Formula; Symmetry; Case; Functional; Remark; Result; lab value
Co₃Fe₄Pt; Cmmm; under uniaxial strain of +2% in the [010] direction; PW91; -; net magnetic moment μ 2.12 μB per atom; -
CdMgO₆Zn₄; P2/m; -; HSE06@PBE; -; computed lowest direct band-gap energy E_dir 2.706 eV; -
GaAl2B2N5; Cm; -; DFT-PBEsol; -; V/N 8.6 Å³ per atom; -
As₃Ga₃In₂N₂; Imm2; under uniaxial strain of -0.5% in the [100] direction; DFT-PBE; -; "cell length a 3.861 angstrom; b lattice parameter 3.882 angstrom; length of lattice vector c 26.99 angstrom; density ρ 5.678 g/cm^3; mean nearest-neighbour distance 2.317 angstrom; min. As–1NN distance 2.432 angstrom"; -
HfO₁₀Sc₄Zr; Amm2; -1.5% isotropic strain within the (001) plane; DFT-PBE; doubtful; hole effective mass (harmonic mean over directions) 1.608 m0; -
elpasolite Br₆Cs₂NaY; -; -; DFT-PBEsol; without LO-TO splitting; highest Γ-point phonon frequency 201 cm-1; -
C₂CrNb; P4/mmm; -; PET-OMat-S (machine-learned potential); -; "VRH shear modulus G 129.1 GPa; isotropic Young's modulus in the Voigt–Reuss–Hill (VRH) scheme 321.5 GPa; c11 383.2 GPa; c12 178.4 GPa; c13 73.83 GPa; c33 470.0 GPa"; -
BaO₉Sr₂Ti₃; P-3m1; -; AM05; -; ΔE_f -3.37 eV atom⁻¹; -
manganese telluride; P6₃/mmc; -; MACE-MPA-0 (machine-learned potential); -; V/N 23.9 Å³ per atom; volume = 24.89 Å³/atom (diffraction)
niobium tetratelluride; P4/mcc; -; DFT (LDA); -; V/N 27.7 Å³ per atom; volume = 27.67 Å³/atom (diffraction)
titanium trialuminide; Pmm2; -; DFT (r2SCAN); -; ΔE_f -0.27 eV atom⁻¹; TiAl3 (I4/mmm): formation enthalpy = -34 kcal/mol, or -0.369 eV/atom
S₄SbV; P-6m2; collinear AFM, moments changing sign from one (10-10) plane to the next; vdW-DF-cx; doubtful; DOS within ~0.4 eV of E_F 0.606 states/eV per atom; -
Cd₃Te₄Zn; Cm; -1.5% isotropic strain within the (001) plane; DFT (r2SCAN); -; average electron effective mass 0.10 m0; -
NiPdPt₂; Pmmm; -; SevenNet-l3i5 (machine-learned potential); without LO-TO splitting; highest Γ-point phonon frequency 215 cm-1; -
Ba2ZrTiO6; Fm-3m; -; DFT-PBE; -; low-frequency dielectric constant 394.4; -
BiI₆RbTl₂; Fm-3m; -; SevenNet-0 (machine-learned potential); without LO-TO splitting; highest Γ-point phonon frequency 127 cm-1; -
RuO2; Pa-3; -; WC; -; computed electronic band gap 0.00 eV; RuO2 (phase not stated): band gap = 0 eV (metallic, no gap)
V6AlSb; Pm-3; +3% biaxial strain in the (111) plane; DFT-PBE; -; "DOS within ~0.2 eV of E_F 1.344 states/eV per atom; strain-induced change in total energy 9.586 meV atom⁻¹; average in-plane stress (σ_xx + σ_yy)/2 (tensile > 0) 4.447 GPa"; -
copper(II) chloride; Fm-3m; -; PBE+D3; doubtful: it includes the strain energy of another functional's geometry; ΔE_f -0.07 eV atom⁻¹; CuCl2 (C2/m): formation enthalpy = -220.1 kJ/mol (298 K)
Ag₂Mg; Cmcm; -; r²SCAN+D4; -; computed electronic band gap 0.00 eV; -
CoHfNiRu; F-43m; lattice fixed to that of TiRuCoNi; DFT (r2SCAN); -; net magnetic moment μ 0.68 μB per atom; -
MoO₆W; Pmm2; +1% isotropic strain within the (010) plane; DFT-PBE; -; "first-shell Mo bond distance (max.) 1.930 angstrom; out-of-plane strain normal to (010) -0.352 %"; -
Ge₂SiSn; P-4m2; -0.75% isotropic strain within the (100) plane; DFT-PBE; -; V/N 25.4 Å³ per atom; -
MnNbSe₄; P-6m2; -; rev-vdW-DF2; -; V/N 20.3 Å³ per atom; -